compound, space group, system, functional, V/N [Å³ per atom], expt.
NbHfBa2O6, "P4/mmm, no. 123", -, AM05, 14.1, -
SiZrGe2O8, "Pmm2, no. 25", -, PBE+D3(BJ), 10.9, -
TiMg2GeO6, "R3, no. 146", -3% (0001) biaxial strain, rigid-ion Morse (force field), 9.8, -
zincblende Si0.5Sn0.5, -, -, r2SCAN meta-GGA, 27.2, -
tetragonal magnesium fluoride, -, +0.5% (001) biaxial strain, PET-MAD-S 1.6+D3(BJ) (machine-learned potential), 10.8, unstrained MgF2 (P42/mnm): volume = 10.88 Å³/atom (diffraction)
Sc2O3 (scandium oxide), "Pna21, no. 33", -, rigid-ion Morse (force field), 12.6, Sc2O3 (Ia-3): volume = 11.92 Å³/atom (diffraction)
AlGa2PAs2, "I-4m2, no. 119", -, PET-OMat-S (machine-learned potential), 22.7, -
Sn2Ag3Cu3, "P4mm, no. 99", under 10 GPa pressure, DFT (PBE), 15.9, -
Bi (bismuth), "I41/amd, no. 141", -, DFT (PBE), 34.0, Bi (R-3m): volume = 35.38 Å³/atom (diffraction)
MgPtO2, R-3m, -, PET-OMat-S (machine-learned potential), 11.2, -
TaCaO3, "Pm-3m, no. 221", uniaxial strain ∥ [110]: -1.5%, SevenNet-l3i5 (machine-learned potential), 13.0, -
NiCo4Hf5, "P4/mmm, no. 123", +1% (001) biaxial strain, DFT (PBEsol), 15.2, -